Computed values

Calculations on ordered CuTe0.2S0.8 (R3m, rhombohedral) with r²SCAN+rVV10 yield a density of 5.30 g/cm³, an energy above competing phases of 21 meV/atom, a cohesive energy of 3.78 eV/atom and a states at Fermi level of 0.51 per eV per atom.
Calculations on rutile-type CoF2 with HSE06 yield a largest atomic moment of 2.65 μB, a magnetisation of 0.00 T and a lead of parallel spins over the best other order of -12 meV per magnetic atom. Experimentally, CoF2 (P42/mnm) has an ordered moment of 2.57 μB (rutile, powder, for Co, neutron diffraction).
Calculations on La3MoO6 (P1, triclinic) with r²SCAN yield a calculated band gap of 1.40 eV.
Calculations on Mn3Ni (P4/nmm, tetragonal) with r²SCAN yield a net magnetic moment of 0.00 μB/atom.
With PBEsol, we obtain for NbMoFeRu3ZnSn (P4/nmm, tetragonal) a formation energy of -0.12 eV/atom.
With r²SCAN, we obtain for Mn3RhN (Amm2, orthorhombic) a shear modulus of 88 GPa and a Young's modulus of 217 GPa.
Calculations on HfNb2O5 (P-1, triclinic) with r²SCAN yield a volume of 14.1 Å³/atom.
Calculations on HgInSbTe (R3m, rhombohedral) with r²SCAN+rVV10 yield a shear modulus of 11 GPa and a Young's modulus of 30 GPa.
With r²SCAN, we obtain for the (001) surface of BaB2C2 (I4/mcm) a surface energy of 0.94 J/m2.
With r²SCAN, we obtain for Sr4ZnO5 (Pca21, orthorhombic) a volume of 16.2 Å³/atom.
With r²SCAN, we obtain for ZnInHfN3 (Cc, monoclinic) a volume of 14.1 Å³/atom.
Calculations on MgVO2 (R-3m, rhombohedral) with r²SCANh yield a calculated band gap of 3.08 eV.
Calculations on Fe(SCN)2 (C2/m, monoclinic) with a test of r²SCAN+rVV10's magnetic order (no splitting calculated) (remark: not an altermagnet) yield a mean altermagnetic splitting in HSE06 of 0.000 eV.
Calculations on NiAlS2 (I212121, orthorhombic) with r²SCAN yield a formation energy of -0.86 eV/atom.
Calculations on K3CoFe3O8 (P1, triclinic) with HSE06 yield a calculated band gap of 2.64 eV.
Calculations on Fe4GaSb (P3m1, trigonal) with r²SCAN+rVV10 yield a net magnetic moment of 1.58 μB/atom.
Calculations on Mg3Fe4Pd6ZnAl6 (Pmmm, orthorhombic) with r²SCAN yield a bulk modulus of 125 GPa.
With the RPA on the volume (on r²SCAN's orbitals), we obtain for ZnCO3·5H2O (P-1, triclinic) a volume by the RPA of 7.91 Å³ per atom.
With r²SCAN, we obtain for PdNbO4 (Pnna, orthorhombic) a density of 5.82 g/cm³, an energy above competing phases of 75 meV/atom and a cohesive energy of 5.47 eV/atom.
Calculations on Ni2N (P4/mmm, tetragonal) with r²SCAN yield a bulk modulus of 248 GPa.
With r²SCAN, we obtain for a (10-12)-oriented MoAgAsS surface (P63mc, hexagonal) (remark: may be polar) a surface energy of 1.25 J/m2.
Calculations on InSn3Sb (Imma, orthorhombic) with G₀W₀@HSE06 with spin-orbit coupling yield an inversion energy by G0W0 (negative if inverted) of -4.28 eV, a margin of the class by G0W0 of 0.02 eV and a lasting inversion energy by G0W0 of -0.02 eV.
With HSE06, we obtain for RhBO3 (R-3c) a calculated least direct gap of 3.28 eV and a calculated band gap with spin-orbit coupling of 3.17 eV.
With r²SCAN+U, we obtain for Fe2MoO6 (R3m, rhombohedral) a shear modulus of 36 GPa and a Young's modulus of 96 GPa.
With r²SCAN+rVV10, we obtain for Bi2SnS5 (P21/m) a calculated least direct gap of 1.32 eV.
With LDA against the same mixture relaxed again, we obtain for GeBO2 (C2) (compare: mixture) an energy in LDA above the mixture of its competing phases of 140 meV per atom.
With r²SCAN, we obtain for SrMoC (P-3m1, trigonal) a largest atomic moment of 0.79 μB, a magnetisation of 0.00 T, a size of the spin polarisation at Fermi level of 0.00 % and a lead of parallel spins over the best other order of -9 meV per magnetic atom.
With a study of an altermagnet's splitting in HSE06 (with r²SCAN's k-mesh correction), we obtain for AgNiSbXeF11 (C2/c) (remark: from a coarse k-mesh) a mean altermagnetic splitting in HSE06 of 0.047 eV.
With r²SCAN+rVV10, we obtain for CsRb3CaCr3Br6Cl6 (R-3) a net magnetic moment of 0.60 μB/atom.
With r²SCAN, we obtain for DyYb (P-6m2, hexagonal) (remark: 4f moments left out) a net magnetic moment of 0.00 μB/atom.
With r²SCAN, we obtain for Rb2AuSn (I-4c2) a formation energy of -0.31 eV/atom.
With r²SCAN, we obtain for Ru3B4 (R-3m, rhombohedral) a density of 8.60 g/cm³, an energy above competing phases of 29 meV/atom, a cohesive energy of 6.57 eV/atom and a states at Fermi level of 0.22 per eV per atom.